Simulation summary

Crystal; Symmetry; Case; Theory; Result; experiment
CuSiO2F2; Cmcm, orthorhombic; -; HSE; computed VBM–CBM gap 4.5 eV; -
PaNiSi; I4_1md, tetragonal; -; r²SCAN; heat of formation -0.7 eV/atom; -
LuOCl; C2/m; -; r2SCAN+rVV10; heat of formation -3.2 eV/atom; LuOCl (phase not stated): formation enthalpy -227 kcal/mol, or -3.28 eV/atom (298 K)
NaBiF6; R-3; -; DD-r2SCANH with spin-orbit coupling; computed VBM–CBM gap 9.0 eV; -
VCo; Pm-3m; -; r²SCAN; incompressibility 211 GPa; -
Mn4H7; P-43m; -; r²SCAN; heat of formation -0.1 eV/atom; -
RbMnZrF7; Cmcm, orthorhombic; -; r2SCAN+U; average volume per atom 15 A^3/atom; RbMnZrF7 (P21/m): volume 15.07 Å³/atom (293 K, diffraction)
LiCu2Ge; Fm-3m, cubic; -; r²SCAN; magnetic moment per atom 0.0 μB per atom; -
Zr2Ir5AlB2; P4/mbm, tetragonal; -; GGA-PBE; "ρ 14.25 g/cm3; E_compound − E_competing phases 55 meV/atom; cohesive energy 7.33 eV/atom; electronic density of states at the Fermi level N(E_F) 0.32 per eV per atom"; -
Ce3B10C4; Amm2; -; r²SCAN; "largest atomic magnetic moment 0.88 Bohr magnetons; volume magnetization μ_0M 0.20 T; magnitude of the spin polarisation of the Fermi-level density of states 46 %; magnetic energy difference ΔE = E_other − E_FM (lowest-energy other order) 22 meV per magnetic atom"; -
InIrS; P2_1/c, monoclinic; -; HSE; computed VBM–CBM gap 0.5 eV; -
NpCoGe2; Cmcm; -; r²SCAN; average volume per atom 18 A^3/atom; -
barium cobalt arsenate; R-3, rhombohedral; pH: 8; a Pourbaix diagram (r2SCAN, with tabulated energies of ions and oxides); "aqueous decomposition free energy ΔG_pbx at 0.9 V and pH 8 0.12 eV/atom; atomic fraction lost to dissolution or gas evolution at pH 8 and 0.9 V (excluding O and H) 60 %; PBR based on oxygen-containing solid products (pH 8, 0.9 V) 0.3"; -
iron(III) oxyfluoride; Pca2_1, orthorhombic; transition: Néel; r2SCAN+rVV10 fit to orders, Monte Carlo; antiferromagnetic ordering temperature T_N by total-energy mapping 716 K; FeOF (rutile, P42/mnm): Néel temperature 315 K (approximate, Mössbauer)
Mn2Os2Al; I4/mmm; -; r²SCAN; "ρ 12.72 g/cm3; cohesive energy 5.49 eV/atom; electronic density of states at the Fermi level N(E_F) 0.415 per eV per atom"; -
alpha-NaFeO2-type SrHfN2; R-3m, rhombohedral; -; r²SCAN; high-frequency dielectric constant ε_∞ (r2SCAN) 8.57; -